Formula & Space group & System & Functional & Remark & Result & experiment \\
\hline
4H-stannic sulfide & P6_3mc, no. 186 & point defect Pb_{Sn}, 1 in every 8 substituted & r2SCAN+rVV10 & - & calculated widest gap near the Fermi level 0.699 eV; calculated gap between filled and empty levels 0.699 eV & undoped SnS2 (4-layer polytype, P63mc): band gap 2.22 eV (optical absorption) \\
ordered CaLaAg4Si3.75Ge0.25 & I4mm, no. 107 & - & HISS & - & density of states within about 0.4 eV of the Fermi level 0.218 states/eV per atom & - \\
Zr2N2Se & P6_3/mmc, no. 194 & point defect Si_{N}, 1 in every 16 substituted & r2SCAN+D3(BJ)-ATM & doubtful: the moment doesn't fit the electron count, so bands are partly filled on this k-mesh & calculated widest gap near the Fermi level 0.539 eV; calculated gap between filled and empty levels 0.000 eV & - \\
Sc2Se2Te & Immm, no. 71 & - & DFT-PBEsol & - & lattice constant a 3.910 Å; lattice constant b 5.320 Å; lattice constant c 12.40 Å; density 4.833 g/cm³; mean distance to the nearest neighbour 2.707 Å; mean distance from Sc to its 6 nearest neighbours 2.737 Å & - \\
barium niobium oxide Ba2Nb5O9 & P4/mmm, no. 123 & - & DFT-PBEsol & - & density of states within about 0.4 eV of the Fermi level 0.201 states/eV per atom & - \\
Y3Sb2Se & P-3m1 & (11-20) surface, 8.5 Å film & HISS+SOC & - & density of states within about 0.2 eV of the Fermi level 0.375 states/eV per atom & - \\
tungsten titanium molybdenum sulfide W2TiMoS8 & Pmm2, no. 25 & point defect O_{S} (next to 2 Mo and 1 W), 1 in every 32 substituted & DFT-r2SCAN & doubtful: it includes the strain energy of another functional's geometry & substitution energy -1.12 eV & - \\
Au-Ag-In compound AuAg2In & I-4m2, no. 119 & point defect Sn_{In}, 1 in every 8 substituted & DFT-r2SCAN & - & mean distance from the doped site to its 12 nearest neighbours 2.978 Å; change in volume per atom 0.371 % & - \\